First-principles data

TaSbO₅ in I4mm; WC; formation energy from the elements: -1.81 eV/atom
Pb₃Y₅ in P6₃/mcm; GGA-PBEsol; formation energy from the elements: -0.68 eV/atom [measured: formation enthalpy -519 kJ/mol (give or take 0.037, by direct synthesis calorimetry)]
Sn₂Ge₂C in Cm; GGA-PBE; formation energy from the elements: 0.50 eV/atom
cubic double perovskite WMgSr₂O₆; DFT-LDA (remark: doubtful: it includes the strain energy of another functional's geometry); formation energy from the elements: -3.13 eV/atom
Ga₄Ag in P-6m2; DFT-LDA; formation energy from the elements: 0.05 eV/atom
NiPdPtFe in Pmmm; DFT-LDA (remark: doubtful: it includes the strain energy of another functional's geometry); formation energy from the elements: -0.09 eV/atom
ReMoS₂Se₂ in P3m1; PW91 (remark: doubtful: it includes the strain energy of another functional's geometry); formation energy from the elements: -0.47 eV/atom
PtZrSe₄ in P2/m; PET-OMat-S+D3(BJ) (machine-learned potential); formation energy from the elements: -0.76 eV/atom
YGdO₃ in P3m1; MACE-MPA-0+D3(BJ) (machine-learned potential); formation energy from the elements: -3.72 eV/atom
CoFeMn in P3m1; SevenNet-0 (machine-learned potential); formation energy from the elements: -0.06 eV/atom
Mo₃WS₈ in Pm; MACE-MPA-0 (machine-learned potential) (remark: doubtful: it includes the strain energy of another functional's geometry); formation energy from the elements: -0.67 eV/atom
3R-MoSSe; GGA-PBE (remark: doubtful: it includes the strain energy of another functional's geometry); formation energy from the elements: -0.78 eV/atom